DFT results

We ran PBEsol on hexagonal AlBaGa (P-6m2, #187) and found that its theoretical VBM–CBM gap is 0.00 eV.

When tetragonal Hf3NbO8 (P-4m2, #115) (+2% isotropic strain within the (001) plane) is calculated with PBE (remark: doubtful), the strain energy per atom is 15.25 meV/atom.

When rhombohedral BInP2 (R3m, #160) is calculated with PBE, the lattice constant a is 3.683 Å, the lattice constant c is 18.93 Å, the density is 4.204 g cm⁻³, the ⟨dNN⟩ is 2.136 Å, the shortest P nearest-neighbour distance is 1.940 Å and the largest P–ligand distance in the first coordination shell is 2.210 Å.

When K2NiF4-type dipotassium manganese tetrafluoride is calculated with HSE06, the theoretical VBM–CBM gap is 4.83 eV.

When hexagonal B5InN6 (P-6m2, #187) is calculated with rVV10, the density is 3.005 g cm⁻³, the ⟨dNN⟩ is 1.645 Å, the lattice constant a is 2.849 Å, the lattice constant c is 19.89 Å and the average of the 3 shortest interatomic distances from the In site is 1.645 Å.

We ran LDA on rock-salt SrTe (Fm-3m) and found that its B0 is 39 GPa. As measured, SrTe (Fm-3m) has a bulk modulus of 40 GPa.

We ran rev-vdW-DF2 on rhombohedral AsGePSi (R3m, #160) and found that its density is 4.057 g cm⁻³, its ⟨dNN⟩ is 2.320 Å, its lattice constant a is 3.327 Å, its lattice constant c is 26.47 Å and its mean distance between the Ge site and its first-shell neighbors is 2.465 Å.

When orthorhombic LiO5TiW (Amm2, #38) (+1.5% strain applied along the [001] axis) is calculated with PBEsol (remark: doubtful), the density of states within about 0.4 eV of the Fermi energy is 0.295 states/eV per atom.

When cubic Cl6Rb2W (Fm-3m, #225) is calculated with r2SCAN, the Poisson's ratio from the Hill-averaged bulk and shear moduli is 0.283, the speed of sound (longitudinal, polycrystalline) is 2.655 km/s, the shear sound speed (polycrystalline) is 1.460 km/s and the Debye temperature from elastic constants is 160.7 K.

When orthorhombic BiKO6Sn2 (Amm2, #38) is calculated with PBEsol, the ΔEf is -1.63 eV/atom.

We ran PBEsol on Cd4SeTe3 (P4/mmm) and found that its ΔEf is -0.29 eV/atom.

When cubic BN (boron nitride) (F-43m, #216) is calculated with PBE, the atomic volume is 6.0 A^3/atom. When BN (F-43m) is measured, the volume is 5.91 Å³/atom (diffraction).

We ran HSE06@PBE on GaB3N3P (Pmm2) (at 8 GPa) and found that its theoretical VBM–CBM gap is 2.39 eV.

When cubic Ni2Th (Fd-3m, #227) is calculated with r2SCAN, the Poisson's ratio from the Hill-averaged bulk and shear moduli is 0.357, the speed of sound (longitudinal, polycrystalline) is 4.057 km/s, the shear sound speed (polycrystalline) is 1.911 km/s and the Debye temperature from elastic constants is 253.8 K.

When orthorhombic CaCu3Zn2 (Cmmm, #65) (+1.5% strain applied along the [100] axis) is calculated with PBEsol, the atomic volume is 15.5 A^3/atom.

When orthorhombic FeNbO4 (ferric niobate) (Cmmm, #65) (+2% isotropic strain within the (001) plane) is calculated with CHGNet 0.3.0 (machine-learned potential) (remark: not the ground state), the atomic volume is 11.8 A^3/atom. When unstrained FeNbO4 (P2/c) is measured, the volume is 10.82 Å³/atom (diffraction).